Simulation summary

Crystal	Space group	Functional	Remark	Result	measured
YCuTe2	R3m	HSE06+D3	-	computed band gap 0.71 eV	YCuTe2 (low-temperature trigonal, P-3m1): band gap = 0.6 eV (ceramic)
CuTiRuO$_6$	Pc, #7	DFT (r2SCAN)	the magnetic order is undecided	magnetic moment per atom 0.11 μB per atom	-
SnGe$_4$	I4$_1$/a, #88	r2SCAN+rVV10	-	enthalpy of formation 0.02 eV/atom	-
CsRh$_3$O$_6$	P-4, #81	DFT (r2SCAN)	-	V/N 15.0 Å³ per atom	-